| compound | space group | method | theoretical smallest direct gap [eV] | experiment |
|---|---|---|---|---|
| monoclinic Cd4HgTe5 | No. 8 | HSE06@PBE | 1.101 | Cd4HgTe5 (alloy, F-43m): band gap 1.05 eV (300 K, optical transmission) |